Computed values

B$_{2}$BaSe$_{6}$ (Cmce, #64) was studied in GGA-PBE, where its density equals 4.42 g/cm³, its energy above competing phases equals 3 meV/atom and its cohesive energy equals 3.93 eV/atom. Within r2SCAN+rVV10, ordered YBr$_{0.5}$Cl$_{2.5}$ (Cm, #8) is found to have a net magnetic moment of 0.00 μB per atom. BaIrSm (P4/nmm, #129) was studied in r²SCAN, where its density equals 8.74 g/cm³, its energy above competing phases equals 47 meV/atom and its states at Fermi level equals 0.56 per eV per atom. Within DD-r2SCANH with spin-orbit coupling, F$_{2}$HfO$_{6}$Ta$_{2}$ (Cm, #8) is found to have an excess of the least direct gap over the band gap by DD-r2SCANH of 0.67 eV. CuF$_{4}$K (P$\bar{6}$2m, #189) was studied in r²SCAN, where its volume equals 14.3 Å³ per atom. MgCuAs (P4/nmm) was studied in r²SCAN, where its net magnetic moment equals 0.00 μB per atom. F$_{5}$FeLi$_{2}$ (C2/c, #15) was studied in r2SCAN+U, where its density equals 3.27 g/cm³ and its energy above competing phases equals -2 meV/atom. Cs$_{2}$F$_{5}$Sb (I4mm, #107) was studied in r²SCAN, where its volume equals 23.9 Å³ per atom. Within r2SCAN+rVV10, Fe$_{2}$KSe$_{2}$ (C2/m, #12) is found to have a density of 4.91 g/cm³, an energy above competing phases of 61 meV/atom, a cohesive energy of 3.90 eV/atom and a states at Fermi level of 0.19 per eV per atom. Within r2SCAN+rVV10, CuPtTe2Cl (P3m1) is found to have a net magnetic moment of 0.00 μB per atom. Within GGA-PBE, KCuZrTe3 (Cmcm) is found to have a formation energy of -0.80 eV per atom. Within r2SCAN+U, Co(VO)$_{2}$(PO$_{4}$)$_{2}$·4H$_{2}$O (I4/m, #87) is found to have a volume of 9.7 Å³ per atom. Experimentally, it has a volume of 10.03 Å³/atom (296 K, diffraction). Mn$_{2}$NiO$_{5}$ (P$\bar{1}$, #2) was studied in GGA-PBE, where its formation energy equals -1.45 eV per atom. Within PBEsol+DMFT at 600 K with a fixed double counting, LuCo5Pt4 (I4/mmm) (double counting: fixed, kelvin: 600) is found to have a magnetic ions' share of the states at the poorer edge of the gap by DMFT, taken as 0 if there is no gap or a wide band sets it of 0.0 % and a mean lasting moment of the Co atoms by DMFT of 1.3 μB. ordered Ba$_{2.5}$Sr$_{0.5}$O$_{5}$C (C2, #5) (gap: HSE06, wavelength: 589, thickness: 500) was studied in r2SCAN with independent particles and HSE06's gap, where its spread of the onset of absorption between polarisations equals 0.28 eV, its absorption coefficient at 589 nm equals 0.00 per μm, its limiting solar efficiency of a film 500 nm thick equals 0.0 %, its electronic permittivity by independent particles equals 3.46 and its Abbe number equals 46.6. Eu$_{3}$O$_{8}$P$_{2}$ (R$\bar{3}$m, #166) was studied in GGA-PBE, where its net magnetic moment equals 1.61 μB per atom.